## TbAl4 in Imma
DFT (PBEsol) results
average DOS within approximately ±0.2 eV of the Fermi level: 1.630 states/eV per atom
spin polarization near the Fermi level: -81.67 %
largest local magnetic moment (spin contribution): 5.903 Bohr magnetons

## EuNi3C in Imma
PBE+U results
lattice parameter a: 4.887 Å
b-axis length: 7.032 Å
c lattice constant: 8.155 Å

## InSbSeTe2 in R3m, -0.75% uniaxial strain along [1-100]
PBE+D3(BJ) results
atomic volume: 28.9 Å^3/atom

## ordered In0.5Ga0.5N in P3m1, +1.5% biaxial strain in the (0001) plane
MACE-MPA-0 (machine-learned potential) results
energy difference ΔE with respect to the unstrained lattice: 4.472 meV atom⁻¹
mean biaxial stress (tension positive): 3.399 GPa

## 4H-silicon carbide in P6_3mc, +1.5% biaxial strain in the (0001) plane, other dimensions held
SCAN results
me*: 0.34 m₀
observed: unstrained SiC (4H, P63mc): electron mass = 0.36 m_e (conductivity)

## BaMnAsCl in Cm, +3.6% biaxial strain in the (001) plane, other dimensions held
vdW-DF-C09 results
largest local magnetic moment (spin contribution): 4.269 Bohr magnetons
energy difference ΔE with respect to the unstrained lattice: 22.25 meV atom⁻¹
mean biaxial stress (tension positive): 3.326 GPa

## AgNi4In in P-6m2
MACE-MPA-0 (machine-learned potential) results
remark: without LO-TO splitting
highest phonon wavenumber at q = 0 (without LO–TO splitting): 230 cm-1

## ordered NaIn0.5Al0.5 in F-43m, on the lattice of Na2InGa
DFT (PBEsol) results
theoretical electronic band gap: 0.00 eV

## KH2PO3S in Cm, +3% biaxial strain in the (100) plane
DFT (PBEsol) results
remark: doubtful
directional harmonic mean hole mass ⟨1/mh*⟩⁻¹: 8.000 m₀

## TaSiC2 in R3m
MACE-MPA-0 (machine-learned potential) results
remark: without LO-TO splitting
highest phonon wavenumber at q = 0 (without LO–TO splitting): 645 cm-1

## Sn2ZnTe3 in P-3m1
optB86b-vdW results
remark: doubtful: it includes the strain energy of another functional's geometry
formation energy: -0.25 eV/atom

## CsCl-type ScAl, -1.5% biaxial strain in the (001) plane, other dimensions held
optB88-vdW results
remark: without LO-TO splitting
highest phonon wavenumber at q = 0 (without LO–TO splitting): 281 cm-1

## ordered LiTa0.5Nb0.5O3 in C2, +2% uniaxial strain along [010], other dimensions held
DFT (PBE) results
directional harmonic mean hole mass ⟨1/mh*⟩⁻¹: 1.530 m₀

## Pb3SnTi2O9 in Cm, +1% uniaxial strain along [010], other dimensions held
BLYP results
theoretical smallest valence-to-conduction band gap at the same k-point: 2.655 eV

## InTe, sheet, +2% biaxial strain in its plane
PW91 results
remark: without LO-TO splitting
highest phonon wavenumber at q = 0 (without LO–TO splitting): 191 cm-1

## NbSeF2 in P4/mmm
DFT (PBE) results
atomic volume: 21.2 Å^3/atom

## GaBSb2 in R3m
DFT (r2SCAN) results
formation energy: 0.22 eV/atom

## Sr2ZrRuO6 in I4/m
DFT (PBE) results
formation energy: -2.54 eV/atom

## NaBiS2 in R-3m, +1% uniaxial strain along [11-20]
HSE03 results
theoretical electronic band gap: 1.91 eV
observed: NaBiS2 (alloy, Fm-3m): band gap = 1.4 eV (nanostructure, optical absorption)

## ScCd4 in I4/m, -3% uniaxial strain along [001]
MACE-MPA-0 (machine-learned potential) results
atomic volume: 22.0 Å^3/atom

## hcp Re in P63/mmc, +1.6% uniaxial strain along [1-100]
DFT (r2SCAN) results
average DOS within approximately ±0.2 eV of the Fermi level: 0.779 states/eV per atom
energy difference ΔE with respect to the unstrained lattice: 5.317 meV atom⁻¹
σ (uniaxial, tension positive): 7.295 GPa

## Ti7NbN8 in C2/m
SevenNet-l3i5 (machine-learned potential) results
compression modulus: 298 GPa

## ordered Na0.5Li0.5BiO3 in R3
PW91 results
remark: doubtful
directional harmonic mean hole mass ⟨1/mh*⟩⁻¹: 4.787 m₀

## WRe3O12 in Pmm2
rVV10 results
remark: doubtful
average DOS within approximately ±0.4 eV of the Fermi level: 0.363 states/eV per atom